Calculated properties

crystal	space group	case	theory	remark	volume [Å³/atom]	experimental value
NbRu₂Ta₃	Amm2, no. 38	-	GGA-PBEsol	-	16.2	-
NiPd₄	Fmmm, no. 69	-	r²SCAN	-	14.2	-
CsKLi₂O₂	Cm, no. 8	-	MACE-MPA-0 (machine-learned potential)	-	19.0	-
Ag4Cu4BiSb3	P-43m	-	GGA-PBEsol	-	19.3	-
Al₂Li₂S₃Se	C2, no. 5	-	r²SCAN	-	20.6	-
CdSe	Fm-3m	at 1 GPa	CHGNet 0.3.0 (machine-learned potential)	-	23.9	CdSe (P63mc) at ambient pressure: volume = 28.05 Å³/atom (diffraction)
Ba₂H₆Zn	P3̄m1, no. 164	biaxially strained by +1.2% in the (0001) plane	GGA-PBEsol	-	13.0	-
AlB₈Mg₃	P6/mmm, no. 191	-	OFR2	-	9.2	-
AlPtRhTi	I4̄m2, no. 119	-	HSE	-	14.3	-
GeMoSi	P3₂12, no. 153	9 GPa	HISS	-	13.3	-
Ca₅Se₆Sr	C2/m, no. 12	-	HSE	-	27.0	-
Hf2CdN	Cmcm	-	OFR2	-	16.0	-
CdSe₃TeZn₃	Pmm2, no. 25	-	PET-OMat-S (machine-learned potential)	-	26.6	-
Hg3CdSe4	R3m	-	r²SCAN	-	29.4	-
Ge₃SiSn₄	Cm, no. 8	+1% [001] uniaxial strain	GFN1-xTB (tight binding)	-	27.3	-
trigonal Se	-	-	PBEsol+D3	doubtful: it relaxed to a cell whose proportions differ from the given one's by over 8%	23.0	volume = 26.10 Å³/atom (diffraction)